crystal; symmetry; system; method; result; measured
dilithium metasilicate (Li2SiO3); Cmc21, No. 36; -; r2SCAN, averaged at 300 K; mean hole mass 2.72 mₑ; -
Li2CaTiO4; I-42m, No. 121; -; DD-r2SCANH; calculated band gap 7.69 eV; -
cubic calcium zirconium hexafluoride; Fm-3m, No. 225; -; r2SCAN+rVV10; formation energy -4.12 eV per atom; -
NaSbN2; I-42d, No. 122; NM calculation; r²SCAN; formation energy 0.07 eV per atom; -
LiIr; R3m, No. 160; -; r²SCAN; volume 13.2 Å³ per atom; LiIr (P-6m2): volume = 13.36 Å³/atom (diffraction)
CaAlSnN3; R3m, No. 160; -; r²SCAN; electron effective mass 0.49 electron masses; -
In2Sn17; C2, No. 5; -; r2SCAN+rVV10; volume 36.1 Å³ per atom; -
Zr3Pd4Bi4; Amm2; -; r2SCAN+rVV10; volume 24.0 Å³ per atom; -
Th7Ru3; P63mc; -; r²SCAN; formation energy -0.42 eV per atom; formation enthalpy = -505.4 kJ/mol, or -0.5238 eV/atom (hexagonal, 298 K)
BaZn2P2; Pnma; -; r²SCAN; electronic permittivity by r2SCAN 10.96; -
NaLiZnCl4; Pc, No. 7; -; r2SCAN+rVV10; magnetic moment 0.00 μB per atom; -
chalcopyrite copper thiogallate; -; -; an optimally tuned hybrid with spin-orbit coupling; calculated band gap 2.34 eV; band gap = 2.43 eV (chalcopyrite)
Lu3Ru3GeAs2; P-6, No. 174; -; r²SCAN; magnetic moment 0.00 μB per atom; -
Pd2Sb2S5; P-3m1, No. 164; -; r²SCAN; "share of sunlight that a flat surface absorbs 46 %; plasmonic quality −ε1/ε2 at 633 nm 0.00; reflectance at 633 nm 40 %; transmittance of daylight through a film 10 nm thick 28 %; contrast of the reflectance between polarisations at 633 nm 14 points; mean ε2 of the transitions between bands from 800 to 2500 nm 33.2"; -
Pd4GaSi3; R3; -; r2SCAN+rVV10; volume 14.1 Å³ per atom; -
Tl2Ga2Te3; R-3m, No. 166; element: Te; r2SCAN, initial state alone; "mean initial-state estimate of the Te 3d5/2 binding energy 572.40 eV; range of the initial-state estimates of Te 3d5/2 over the sites 1.56 eV"; -
As3Se4I; R3m, No. 160; -; PBE+D3; volume 24.4 Å³ per atom; -
Ac4AsSe3; Pm-3m, No. 221; -; GGA-PBEsol; calculated band gap 0.00 eV; -
AgIF4; I4/mcm; -; r2SCAN+D4; "density 5.27 g/cm³; energy above competing phases 76 meV/atom"; -
AcAgBi2; P4/nmm, No. 129; -; r²SCAN; formation energy -0.67 eV per atom; -
Ruddlesden–Popper Li2SrNb2O7; I4/mmm, No. 139; -; r²SCAN; electron effective mass 0.46 electron masses; -
Li2NbSbO6; R3, No. 146; -; r²SCAN; magnetic moment 0.00 μB per atom; -
BaNbN2; P4/nmm, No. 129; -; r²SCAN; volume 17.2 Å³ per atom; -
SrCaPt; F-43m, No. 216; wavelength: 633, thickness: 10; GGA-PBEsol; "redness a* -13; yellowness b* 33; chroma C* 35; share of sunlight that a flat surface absorbs 44 %; transmittance of daylight through a film 10 nm thick 46 %; width of the hyperbolic range of photon energy 0.00 eV"; -